Computed values

Within r²SCAN+SOC, Ti5VNiPd [Pmm2] (under biaxial strain of +4.5% in the (100) plane) is found to have a computed E_gap of 0.0 eV.
Within r²SCAN+SOC, TaGaF6 [Fm-3m] is found to have a computed E_gap of 4.4 eV.
Within revTPSS, palmierite-type Sr3V2O8 is found to have a computed E_gap of 3.6 eV. As measured, it has an optical gap of 3.85 eV (rhombohedral, fundamental absorption boundary, optical absorption).
Pb2SeTe [P3m1] (external pressure of 0.5 GPa) was studied in hybrid DFT (HSE06), where its computed E_gap equals 1.3 eV. When PbSe0.5Te0.5 (alloy, Fm-3m) at ambient pressure is measured, the band gap is 0.3 eV (300 K, optical gap).
Within DFT (r2SCAN), TiMoGeC3 [P3m1] (+0.8% biaxial strain in the (0001) plane) is found to have a computed E_gap of 0.0 eV.
Cu2CdGeSe3Te [Cm] ([010] axis strained uniaxially by +0.5%) was studied in evGW@r²SCAN, where its computed E_gap equals 0.3 eV.
CsI2 [C2/m] (+2% biaxial strain in the (100) plane, other dimensions held) was studied in DFT (PBEsol), where its computed E_gap equals 1.7 eV.
Pt6CdAg3 [Pm] (+1.5% biaxial strain in the (010) plane) was studied in HSE12s, where its computed E_gap equals 0.0 eV.